LDA (VWN) gives hexagonal SiC in P63/mmc an electronic DOS in a window of about ±0.2 eV centered on the Fermi energy of 0.118 states/eV per atom.
r2SCAN+D3(BJ)-ATM gives a Sc_Ti center in orthorhombic TiTaSi4 in F222 (1 in 6) (remark: doubtful: it includes the strain energy of another functional's geometry) an energy of substitution of 0.6 eV.
GGA-PBEsol gives trigonal Ti8Al4CN3 in P-3m1 an electronic DOS in a window of about ±0.4 eV centered on the Fermi energy of 0.440 states/eV per atom.
GGA-PBE predicts that the (11-20) surface of PbGeCSi in R3m (7.6 Å film) (remark: doubtful) has an electronic DOS in a window of about ±0.2 eV centered on the Fermi energy of 0.152 states/eV per atom.
DFT-LDA predicts that the (100) surface of SnSi2CGe2 in Imm2 (7.2 Å film) has a γ_surf of 1.0 J m-2.
GGA-PBEsol gives α-CdSO4(100) surface in Pmn21 (9.8 Å film) a γ_surf of 0.4 J m-2.
RPBE predicts that β-Co has an electronic DOS in a window of about ±0.4 eV centered on the Fermi energy of 1.060 states/eV per atom, a spin polarization P close to the Fermi level of -69.05 % and a maximum local spin moment of 1.655 μB. When Co (cubic close-packed (fcc), nanocrystalline, Fm-3m) is measured, the ordered moment is 1.8 μB (film, 21.6 nm, for Co, 300 K, SQUID magnetometry).
GGA-PBEsol gives tetragonal ordered PbHf0.25Zr0.75O3 in I4mm an atomic volume of 14 Å³ per atom.
GGA-PBEsol gives tetragonal ordered W0.5Mo0.5B(100) surface in I-4m2 (4.7 Å film) a γ_surf of 4.0 J m-2.
GGA-PBE gives hexagonal Gd2O3(0001) surface in P-3m1 (6.0 Å film) a maximum local spin moment of 6.770 μB.
HSE03 gives a (0001) surface slab of Rb3Bi (about 12 Å thick, with K for the outermost Rb) an E_vac − E_CBM of 2.2 eV.
PBE+D3(BJ) predicts that tetragonal ordered InSb0.5As0.25P0.25 in P-42m has a highest Gamma-point phonon wavenumber of the calculated cell of 278.1 cm^-1 and a mixing energy relative to In4Sb3As and In4AsP3 in the P-43m structure of 24.52 meV per atom.